Calculated properties

GGA-PBEsol gives tetragonal Zn2FeMn (I4/mmm) (at 3 GPa) an average volume per atom of 12.0 A^3/atom.

GGA-PBEsol gives orthorhombic WHf2C2N (Imm2) an average volume per atom of 11.3 A^3/atom.

SevenNet-0 (machine-learned potential) gives orthorhombic Al2Cu2AgRh3 (Pmmm) (+1.6% uniaxial strain along [010]) an average volume per atom of 13.8 A^3/atom.

r²SCAN gives Pt2Si (I4/mmm) (-1% uniaxial strain along [110]) an average volume per atom of 15.4 A^3/atom. When unstrained Pt2Si (I4/mmm) is measured, the volume is 15.49 Å³/atom (diffraction).

r²SCAN predicts that monoclinic Nb2Se3 (P2_1/m) (+2.4% biaxial strain in the (100) plane) has an average volume per atom of 21.3 A^3/atom. In the lab, unstrained Nb2Se3 (P21/m) shows a volume of 20.02 Å³/atom (diffraction).

SevenNet-0 (machine-learned potential) gives cubic CoMn (Pm-3m) an average volume per atom of 10.8 A^3/atom.

PET-MAD-S 1.6 (machine-learned potential) predicts that Ag2HgPbS2Te2 (C2) has an average volume per atom of 29.7 A^3/atom.

GGA-PBEsol predicts that tetragonal ordered In0.5Sc0.5BN2 (I-42m) has an average volume per atom of 9.6 A^3/atom.

PET-MAD-S 1.6+D3(BJ) (machine-learned potential) predicts that orthorhombic CS2 (Cmce) (at 0.5 GPa) (remark: doubtful: it relaxed to a cell whose proportions differ from the given one's by over 8%) has an average volume per atom of 23.4 A^3/atom.

SG4 predicts that tetragonal ordered Sn0.5Si6.5Pb (P-42m) (-1.2% biaxial strain in the (001) plane) has an average volume per atom of 22.2 A^3/atom.

GGA-PBEsol gives MnFeCoNi (Pmmm) an average volume per atom of 10.6 A^3/atom.

HSE gives tetragonal VNbN (P4/nmm) an average volume per atom of 11.4 A^3/atom.

r²SCAN gives Hf2Ir3CuSi4 (P-4m2) an average volume per atom of 15.3 A^3/atom.

GGA-PBEsol predicts that tetragonal Y3Mg2 (P4/mmm) (at 1.5 GPa) has an average volume per atom of 26.6 A^3/atom.

HISS gives monoclinic Sc3Ca2O6 (C2/m) an average volume per atom of 12.7 A^3/atom.

GGA-PBEsol gives orthorhombic ordered MnAl1.5Ga1.5 (Cmm2) an average volume per atom of 13.7 A^3/atom.

rev-vdW-DF2 predicts that tetragonal Cu2MgSiSe4 (I-42m) has an average volume per atom of 22.2 A^3/atom. In experiments on Cu2MgSiSe4 (Pmn21), the volume is 21.98 Å³/atom (293 K, diffraction).

vdW-DF2 predicts that vacancy-ordered double perovskite Cs2TeCl6 (Fm-3m) has an average volume per atom of 33.9 A^3/atom. Experimentally, it has a volume of 31.69 Å³/atom (diffraction).

GGA-PBEsol predicts that tetragonal GaHg2AgTe4 (I-42m) has an average volume per atom of 32.2 A^3/atom.

GGA-PBEsol gives UFe2Ge2 (I4/mmm) (+1% uniaxial strain along [001]) an average volume per atom of 15.1 A^3/atom.

non-SCC DFTB (tight binding) predicts that cubic SiO2 (Ia-3d) (+1.5% biaxial strain in the (111) plane) has an average volume per atom of 16.6 A^3/atom. In the lab, unstrained SiO2 (P3221) shows a volume of 12.56 Å³/atom (298 K, diffraction).

HSE predicts that monoclinic KCs2HTe2O8 (C2/m) has an average volume per atom of 21.1 A^3/atom.

HSE gives triclinic Ni3As2O8 (P-1) an average volume per atom of 11.9 A^3/atom. In experiments on Ni3As2O8 (Cmce), the volume is 10.51 Å³/atom (diffraction).

SevenNet-0 (machine-learned potential) predicts that SrSbVO5 (P-1) (-2% biaxial strain in the (100) plane) has an average volume per atom of 15.9 A^3/atom.

r²SCAN predicts that CuAl8 (I4/mmm) has an average volume per atom of 15.4 A^3/atom.

HSE gives Ti2MnRh2CoAl2 (P-4m2) an average volume per atom of 13.0 A^3/atom.

r²SCAN predicts that orthorhombic Al3Ti2W (Amm2) has an average volume per atom of 15.6 A^3/atom.

r²SCAN gives tetragonal LaAsO4 (I4_1/amd) an average volume per atom of 15.0 A^3/atom.

optB86b-vdW predicts that AuCu3 (I4/mmm) (+4.5% uniaxial strain along [001]) has an average volume per atom of 13.3 A^3/atom. Experiment gives unstrained AuCu3 (Pm-3m) a volume of 13.08 Å³/atom (diffraction).

vdW-DF2 predicts that tetragonal In3P2Sb (I4/mmm) (at 2 GPa) has an average volume per atom of 26.6 A^3/atom.

GGA-PBEsol gives trigonal Zn5MgSe2Te4 (P3m1) (-2.4% biaxial strain in the (0001) plane) an average volume per atom of 25.9 A^3/atom.

r²SCAN predicts that Ru2RhAgAl6 (Amm2) has an average volume per atom of 14.1 A^3/atom.